Computed values

DFT-HSE06 run on Ca2Ga2O5 in No. 46, +2.4% [010] uniaxial strain, lateral dimensions fixed finished: calculated smallest direct gap = 3.694 eV, median energy of the optical transitions = 10.66 eV
DFT-r2SCAN run on U2O2Te in No. 139 finished: net moment = 1.20 μB per atom
OFR2 run on Sc2AuIn3 in No. 156 finished: energy of formation = -0.52 eV per atom
DFT-r2SCAN run on CoPtNiSi6 in No. 156 finished: density = 6.468 g/cm³, mean distance to the nearest neighbour = 2.308 Å, lattice constant a = 3.838 Å, lattice constant c = 9.685 Å, mean distance from the Pt site to its 8 nearest neighbours = 2.469 Å
HISS run on B8 beryllium selenide, at 6 GPa finished: mean electron mass = 0.37 electron masses
DFT-HSE06 run on ordered PbSe0.5Te0.5 in No. 227 finished: calculated band gap = 1.00 eV [measured: PbSe0.5Te0.5 (alloy, Fm-3m): band gap = 0.3 eV (300 K, optical gap)]
DFT-r2SCAN run on ordered TlO3Br0.5Cl0.5 in No. 160 finished: shear modulus (Hill average) = 11.30 GPa, Young's modulus (Hill average) = 29.14 GPa, elastic constant C11 = 46.36 GPa, elastic constant C12 = 19.35 GPa, elastic constant C13 = 16.69 GPa
DFT-PBEsol run on ordered InTe0.5Se0.5 in No. 69, biaxially strained by -0.75% in the (010) plane finished: energy relative to the unstrained cell = 0.805 meV/atom, mean in-plane stress, positive in tension = -0.533 GPa